Simulation summary

r2SCAN+rVV10 predicts that carbon diselenide (CSe2) in P42/mnm has a lattice constant a of 5.543 Å, a lattice constant c of 5.845 Å, a density of 3.143 g/cm³, a mean distance to the nearest neighbour of 1.691 Å, a shortest distance from Se to its first shell of neighbours of 1.691 Å and a longest distance from Se to its first shell of neighbours of 1.691 Å.
DFT-r2SCAN predicts that NbRu5Al4 in P4/mmm (at 5 GPa) has a lattice constant a of 3.023 Å, a lattice constant c of 14.84 Å, a density of 8.647 g/cm³, a mean distance to the nearest neighbour of 2.587 Å and a mean distance from the Nb site to its 8 nearest neighbours of 2.640 Å.
DFT-r2SCAN predicts that Sr2Bi2S7 in Imma has a lattice constant a of 10.49 Å, a lattice constant b of 10.93 Å, a lattice constant c of 10.31 Å, a density of 4.596 g/cm³ and a mean distance to the nearest neighbour of 2.653 Å.
DFT-r2SCAN gives Pb2CdS3 in I4/mmm a lattice constant a of 4.166 Å, a lattice constant c of 17.26 Å, a density of 6.908 g/cm³ and a mean distance to the nearest neighbour of 2.680 Å.
DFT-r2SCAN gives Sr4Hf3O10 in I4/mmm a lattice constant a of 4.099 Å, a lattice constant c of 29.10 Å, a density of 7.104 g/cm³ and a mean distance to the nearest neighbour of 2.192 Å.
DFT-r2SCAN predicts that Hf2Zr2CN3 in P3m1 (at 1.5 GPa) has a lattice constant a of 3.178 Å, a lattice constant c of 10.96 Å, a density of 10.29 g/cm³, a mean distance to the nearest neighbour of 2.267 Å, a shortest distance from Zr to its first shell of neighbours of 2.271 Å and a longest distance from Zr to its first shell of neighbours of 2.342 Å.
DFT-HSE06 predicts that scheelite-type yttrium vanadate has a lattice constant a of 5.018 Å, a lattice constant c of 11.20 Å, a density of 4.799 g/cm³ and a mean distance to the nearest neighbour of 1.819 Å. Experimentally, it has a = 5.04, c = 11.24 Å (powder, X-ray diffraction). Experimentally, YVO4 (I41/amd) has a density of 4.22 g/cm³ (298 K).
DFT-r2SCAN predicts that SbGa3N2As2 in Cm (at 3 GPa) has a lattice constant a of 12.87 Å, a lattice constant b of 4.002 Å, a lattice constant c of 6.108 Å, a density of 5.962 g/cm³, a mean distance to the nearest neighbour of 2.127 Å and a mean distance from the Sb site to its 2 nearest neighbours of 2.162 Å.
DFT-PBEsol gives plutonium(III) oxysulfide (Pu2O2S) in P-3m1 (+0.8% uniaxial strain along [0001]) a lattice constant a of 3.803 Å, a lattice constant c of 6.594 Å, a density of 11.10 g/cm³, a mean distance to the nearest neighbour of 2.399 Å, a shortest distance from S to its first shell of neighbours of 2.846 Å and a longest distance from S to its first shell of neighbours of 2.846 Å. Measurements on unstrained Pu2O2S (Ce2O3 type, P-3m1) find a = 3.926, c = 6.769 Å. Measurements on unstrained Pu2O2S (P-3m1) find a density of 9.95 g/cm³ (X-ray).
DFT-r2SCAN gives Y8CoAg2 in C2/m a lattice constant a of 17.44 Å, a lattice constant b of 5.246 Å, a lattice constant c of 6.780 Å, a density of 5.547 g/cm³, a mean distance to the nearest neighbour of 2.860 Å and a β of the conventional cell of 107.9 °.
DFT-PBEsol gives ScBiO3 in Cc (+1.5% uniaxial strain along [001]) a lattice constant a of 9.807 Å, a lattice constant b of 5.763 Å, a lattice constant c of 10.17 Å, a density of 7.375 g/cm³, a mean distance to the nearest neighbour of 2.113 Å and a shortest distance from Bi to its first shell of neighbours of 2.201 Å.
DFT-HSE06 gives BiAs3Se6 in P21/m (+1.5% biaxial strain in the (001) plane) a lattice constant a of 11.91 Å, a lattice constant b of 3.887 Å, a lattice constant c of 12.43 Å, a density of 5.576 g/cm³, a mean distance to the nearest neighbour of 2.520 Å and a shortest distance from Bi to its first shell of neighbours of 2.755 Å.
r2SCAN+rVV10 gives stannous sulfide (SnS) in P21/m (+1% biaxial strain in the (001) plane) a lattice constant a of 4.296 Å, a lattice constant b of 4.056 Å, a lattice constant c of 5.946 Å, a density of 5.090 g/cm³, a mean distance to the nearest neighbour of 2.628 Å and a shortest distance from Sn to its first shell of neighbours of 2.628 Å. In experiments on unstrained SnS (Pnma), the density is 5.08 g/cm³ (288 to 298 K).
DFT-HSE06 predicts that Hf2FePtSb2 in I-42d (-2.4% biaxial strain in the (001) plane) has a lattice constant a of 6.052 Å, a lattice constant c of 12.50 Å, a density of 12.35 g/cm³, a mean distance to the nearest neighbour of 2.616 Å, a shortest distance from Hf to its first shell of neighbours of 2.607 Å and a longest distance from Hf to its first shell of neighbours of 3.196 Å.
DFT-r2SCAN predicts that HfNbF6 in Fm-3m (+1% biaxial strain in the (111) plane) has a lattice constant a of 8.276 Å, a density of 4.520 g/cm³, a mean distance to the nearest neighbour of 2.025 Å, a shortest distance from F to its first shell of neighbours of 2.010 Å, a longest distance from F to its first shell of neighbours of 2.128 Å and a strain normal to the (111) plane of -2.223 %.
r2SCAN+D3(BJ) gives carbon bisulfide (CS2) in Pbcn (at 6 GPa) a lattice constant a of 5.287 Å, a lattice constant b of 6.782 Å, a lattice constant c of 6.310 Å, a density of 2.235 g/cm³ and a mean distance to the nearest neighbour of 1.545 Å. In experiments on CS2 (Cmce) at ambient pressure, the density is 1.554 g/cm³.